DFT results

MgCdPb2Sb4 (magnesium cadmium lead antimonide) (space group I-4) | SevenNet-l3i5 (machine-learned potential) | min. optical phonon freq. at Γ (imag. as negative) 30.13 1/cm
Ca2LaNbO6 (calcium lanthanum niobium oxide) (space group R-3) | WC | E_f -3.19 eV atom⁻¹
V2RhSi2 (space group P4/mbm) | DFT (PBEsol) | E_f -0.61 eV atom⁻¹
Ga5N4P (space group R3m) | r2SCAN meta-GGA | E_f -0.44 eV atom⁻¹
ScPdCuSn (space group F-43m) | HSE06 hybrid DFT | volume 17.0 Å³ per atom
AlGa3Se4F4 (space group P3m1) | rVV10 (remark: without LO-TO splitting) | highest-frequency Γ mode without LO–TO splitting 762 1/cm
Ga3AlPAs3 (space group Pmm2) | DD-r²SCANH | calculated Eg (direct) 1.942 eV
NaIrSe2 (sodium iridium selenide) (space group R-3m) | DD-r²SCANH | calculated VBM–CBM gap 1.55 eV
GaAl7Sb8 (gallium aluminum antimonide) (space group P3m1) | r2SCAN meta-GGA | mh* (harmonic average over directions) 0.211 m_e
SrCd2Bi2 (space group P-3m1) | DFT (PBEsol) (remark: without LO-TO splitting) | highest-frequency Γ mode without LO–TO splitting 118 1/cm
Cd3Zn3S2Te4 (space group P3m1), +3.38% [1-100]/[0001] shear strain | PET-OMAD-S (machine-learned potential) (remark: without LO-TO splitting) | highest-frequency Γ mode without LO–TO splitting 301 1/cm
V3S3SeTe2 (space group Cm), at the lattice parameters of Mo3S3SeTe2 | r2SCAN meta-GGA | magnetic moment 0.33 μB/atom
Pb4SeS2Te (space group Cmmm) | DFT-LDA | bulk modulus K 59 GPa
Ta-Cu compound TaCu3 (space group Pm-3m), at the lattice parameters of TaCo3 | OFR2 | calculated VBM–CBM gap 0.00 eV
NaAlSi (sodium aluminum silicide) (space group P63/mmc) | DFT (PBEsol) | E_f 0.03 eV atom⁻¹
Zn6S2SeTe3 (space group P3m1) | r2SCAN meta-GGA | effective mass of electrons 0.15 m_e
SnSi7 (tin silicide) (space group Amm2), at the lattice parameters of GeSi7 | TASK | calculated Eg (direct) 0.610 eV
V-Pd compound VPd3 (space group Pm-3m), under biaxial strain of +0.8% in the (111) plane | SCAN+rVV10 (remark: not the ground state) | density of states within about 0.2 eV of the Fermi energy 1.156 states/eV per atom | average Fermi velocity 2.359 10⁵ m/s | spin polarisation near the Fermi level 80.80 % | maximum local spin moment 1.612 μB | energy relative to the unstrained structure 1.647 meV/atom | average in-plane normal stress (+ tensile, − compressive) 2.859 GPa
Rb2TeBrCl5 (space group Cm) | r²SCAN+D3(BJ)-ATM (remark: doubtful) | effective mass of electrons 0.61 m_e
Al4CO4 (space group Cmc21), ε_[001] = +0.75%, uniaxial | HSE06 hybrid DFT | cell parameter a 5.724 Å | b 8.529 Å | length of lattice vector c 9.165 Å | crystallographic density Dx 2.731 g/cm³ | average nearest-neighbor distance ⟨dNN⟩ 1.800 Å | shortest C–neighbor distance in the first coordination shell 1.902 Å [measured: Al4CO4 (Cmc21): a = 5.76, b = 8.537, c = 9.121 Å (diffraction, on the paper's own axes)]
Rh-Pt-Cu-Al compound Rh2PtCuAl4 (space group C222) | r2SCAN meta-GGA | volume 13.6 Å³ per atom
Li2MgHgF6 (lithium magnesium mercury fluoride) (space group R3), uniaxially strained by +3% along [0001], zero transverse strain | r2SCAN meta-GGA | average nearest-neighbor distance ⟨dNN⟩ 1.966 Å | shortest Hg–neighbor distance in the first coordination shell 2.242 Å | maximum distance from Hg to its first-shell neighbors 2.404 Å
Au7Si (gold silicide) (space group Fm-3m) | WC | E_f 0.07 eV atom⁻¹
IrRh4Al5 (space group P4/m) | LAK | calculated VBM–CBM gap 0.00 eV